Computed values

Hg2Zn4TeSSe4 (C2), [100]–[010] shear strain: +1.2% | r2SCAN meta-GGA | calculated min. direct gap 0.776 eV
Ta6AlSn intermetallic (Pm-3) | GGA-PBEsol (remark: without LO-TO splitting) | maximum zone-center phonon frequency (no LO-TO splitting) 279 cm^-1
ZrTi2Se6 (zirconium titanium selenide) (R-3), under biaxial strain of +3% in the (0001) plane | GFN1-xTB (tight binding) (remark: doubtful: it relaxed to a cell whose proportions differ from the given one's by over 8%) | lowest ω_opt(Γ) (< 0 if imaginary) 72.44 cm^-1
CoSn2 intermetallic (I4/mcm) | HSE06 hybrid DFT | average volume per atom 17.7 Å3/atom [observed: volume = 18.42 Å³/atom (diffraction)]
EuAuGe (europium gold germanide) (P-6m2) | LDA (VWN) (remark: doubtful) | mean density of states in a window of roughly ±0.2 eV centred on E_F 1.223 states/eV per atom
Fr2KScI6 (Fm-3m) | HSE06 hybrid DFT | calculated band gap E_g 3.53 eV
Co2PdPtNi8 (C2/m) | r²SCAN+rVV10 | mean density of states in a window of roughly ±0.4 eV centred on E_F 1.013 states/eV per atom | spin polarisation in the vicinity of the Fermi level -73.59 % | maximum site-projected spin moment 2.057 μB
BaMgCu2V2O8 (P-3) | r2SCAN meta-GGA (remark: doubtful) | electron effective mass 6.63 mₑ
LuHfNO2 (I212121) | r2SCAN meta-GGA | m_h* (harmonic average over directions) 0.969 mₑ
Mg6Cu2Pd (P-3m1) | GGA-PBEsol | electrical resistivity at 300 K 6.3 μΩ-cm
RaSrPd2O6 (P3m1) | GGA-PBEsol | calculated band gap E_g 1.47 eV
BeCdZn2Se4 (beryllium cadmium zinc selenide) (R3m) | GGA-PBEsol | heat of formation -0.62 eV atom⁻¹